First-principles data

r²SCAN predicts that In2Al4Sb3As3 in Cm has a formation energy per atom of -0.4 eV atom⁻¹.
GGA-PBE gives TlAlO2 in Fd-3m a volume per atom of 17 Å³ per atom. In the lab, TlAlO2 (R-3m) shows a volume of 14.90 Å³/atom (diffraction).
GFN1-xTB (tight binding) gives zinc blende gallium(III) phosphide in F-43m, #216 (+0.8% biaxial strain in the (001) plane) a lowest zone-centre optic mode frequency (negative when imaginary) of 295.2 cm⁻¹.
GGA-PBEsol gives Cd2BiTaO6 in R-3, #148 (-2% biaxial strain in the (0001) plane) a calculated band gap of 2.1 eV.
LDA predicts that YAl3O6 in Pm (remark: doubtful: it includes the strain energy of another functional's geometry) has a formation energy per atom of -3.3 eV atom⁻¹.
PBE+D3 gives Sr3Ca3Au2Hg2 in Amm2 (remark: doubtful: it includes the strain energy of another functional's geometry) a formation energy per atom of -0.5 eV atom⁻¹.
revPBE predicts that TiTaRe2 in Pmmm, #47 (+2% biaxial strain in the (010) plane) has a density of states N(E) averaged over approximately E_F ± 0.2 eV of 0.508 states/eV per atom.
rev-vdW-DF2 predicts that Cd4SbB3O10 in Cm, #8 (-3% biaxial strain in the (010) plane, other dimensions held) has a calculated minimum vertical band gap of 2.770 eV.
GGA-PBE predicts that Fe2CoNi in Amm2, #38 has an a-axis lattice constant of 6.700 angstrom, a b of 3.694 angstrom, a lattice parameter c of 11.06 angstrom, a crystallographic density D_x of 8.343 g cm⁻³ and an average nearest-neighbor distance ⟨d_NN⟩ of 2.478 angstrom.
PBE0 gives InGa5P2As4 in Pm, #6 a calculated minimum vertical band gap of 2.107 eV.
r2SCAN+D3(BJ) gives ordered GaTe0.5Se0.25S0.25 in P3m1, #156 (remark: doubtful: it includes the strain energy of another functional's geometry) a formation energy per atom of -0.5 eV atom⁻¹.
r2SCAN+rVV10 predicts that RhCo3Pt in R3m has a magnetization M of 1.3 μ_B/atom.
r²SCAN gives Ta2NbSi6 in C222, #21 a volume per atom of 14 Å³ per atom.
r²SCAN predicts that ordered Ga0.5Al0.5N in P3m1, #156 (+1.5% biaxial strain in the (11-20) plane) has a calculated band gap of 3.1 eV.
r²SCAN predicts that CuScF4 in R-3m has an a-axis lattice constant of 3.690 angstrom, a lattice parameter c of 17.84 angstrom, a crystallographic density D_x of 4.370 g cm⁻³ and an average nearest-neighbor distance ⟨d_NN⟩ of 2.128 angstrom.
GGA-PBEsol gives hexagonal Ta5Si3 in P63/mcm a density of states N(E) averaged over approximately E_F ± 0.4 eV of 0.618 states/eV per atom and a relative total energy (Fmmm phase taken as zero) of 111.7 meV/atom.